| formula | symmetry | system | experiment | functional | remark | result |
|---|---|---|---|---|---|---|
| Al5PAs4 (11-20) | R3m, rhombohedral | 6.0 Å film | - | GGA-PBEsol | - | nearest-neighbor distance averaged over all atoms 2.415 Å; distance between the top and bottom atomic planes of the slab 4.491 Å; minimum distance between any two atoms 2.325 Å |
| TiVS4 | P2/m, monoclinic | atomically thin sheet, 1 layer | - | PBE+D3(BJ) | - | work function φ 5.61 eV |
| 2H-niobium diselenide | - | - | - | rev-vdW-DF2 | - | heat of formation -0.88 eV per atom |
| Ta2NbC3 (010) | Immm, orthorhombic | 4.5 Å film | - | GGA-PBE | - | work function φ 3.32 eV |
| K10Au2As3P | P3m1, trigonal | - | - | GGA-PBEsol | - | heat of formation -0.41 eV per atom |
| lanthanum aluminate | I4/mcm, tetragonal | - | LaAlO3 (pseudocubic perovskite, R-3c): density = 6.51 g/cm³ (single crystal, 298 K) | GGA-PBE | - | unit-cell parameter a 5.387 Å; lattice constant c 7.672 Å; calculated density 6.381 g/cc; nearest-neighbor distance averaged over all atoms 2.042 Å; avg. distance from Al to its 6 NNs 1.920 Å |
| Ga2CO (11-20) | R3m, rhombohedral | 4.9 Å film | - | GGA-PBEsol | - | γ_surf 1.40 J m-2 |
| Ba2YInTe5 | P2_1, monoclinic | - | - | r²SCAN | - | unit-cell parameter a 4.570 Å; cell parameter along the b axis 14.31 Å; lattice constant c 10.49 Å |
| corundum (alumina) | - | neutral V_Al, 40-atom cell, Al-rich | - | GGA-PBE | - | formation enthalpy 11.62 eV |
| Ba4Nb2O9 | P6_3/m, hexagonal | Hf_Nb, 1 in 4 | - | GGA-PBEsol | - | unit-cell parameter a 6.093 Å; lattice constant c 16.57 Å; average distance from the dopant site to its 3 nearest neighbors 1.985 Å; ΔV_atom/V_atom 1.071 % |
| IrCoSi2 (001) | P2_1, monoclinic | 9.2 Å film | - | GGA-PBE | - | γ_surf 1.48 J m-2 |
| willemite-II silicon nitride | I-43d, cubic | - | Si3N4 (P63/m): volume = 10.39 Å³/atom (150 K, diffraction) | r²SCAN | - | volume 9.6 Å^3/atom |
| SnGe3 | R3m, rhombohedral | P_Ge (next to 1 Ge and 3 Sn), 1 in 21 | - | GGA-PBEsol | - | substitution energy 0.13 eV |
| Sn2S3Se | Imm2, orthorhombic | - | - | HSE06@PBE | - | theoretical lowest direct bandgap 1.349 eV |
| Cd3Zn3TeS2Se3 (10-10) | P31m, trigonal | 18.9 Å film | - | GGA-PBE | - | ionisation energy 5.61 eV |
| NbSeTe | Cm, monoclinic | neutral Te_Nb (next to 2 Se and 4 Te), 27-atom cell, from the pure elements | - | GGA-PBE | doubtful: it includes the strain energy of another functional's geometry | formation enthalpy 4.31 eV |
| WMo3N4 | P-6m2 | - | - | GGA-PBEsol | - | bulk modulus 391 GPa |
| WMoSSe3 | Pmn2_1, orthorhombic | - | - | PBE+D3(BJ) | - | volume 19.2 Å^3/atom |
| ScAuSi | P-6m2, hexagonal | - | a = 4.212 Å (single crystal, single-crystal diffractometry) | r²SCAN | - | unit-cell parameter a 4.223 Å; lattice constant c 6.880 Å; calculated density 8.438 g/cc; nearest-neighbor distance averaged over all atoms 2.612 Å; minimum distance between any two atoms 2.501 Å |
| wurtzite ZnSe | P63mc | neutral Zn vacancy, under +2% of biaxial strain in the (0001) plane, 36-atom cell, Se-rich | - | LDA | - | formation enthalpy 2.29 eV |
| SnGeSi2O8 | P1, triclinic | - | - | rigid-ion Morse (force field) | - | shear modulus (VRH average) 18.72 GPa; Young's modulus (Voigt–Reuss–Hill average) 17.26 GPa; ω_max(Γ) of the simulation cell 1062 cm^-1; Voigt-Reuss-Hill Poisson ratio ν_VRH -0.539; polycrystalline longitudinal elastic wave velocity v_l 2.976 km/s; transverse sound velocity v_t of the polycrystalline aggregate 2.445 km/s |
| Pb2ZrTiO6 | Pm | neutral H interstitial, 30-atom cell, from the pure elements | - | r²SCAN | doubtful | formation enthalpy 1.28 eV |
| MgPbSSe (11-20) | R3m, rhombohedral | 4.0 Å film | - | GGA-PBEsol | doubtful: it includes the strain energy of another functional's geometry | γ_surf 0.35 J m-2 |
| PbSn3O4 | Pmm2, orthorhombic | - | - | HSE06@PBE | - | theoretical band-gap energy 0.72 eV |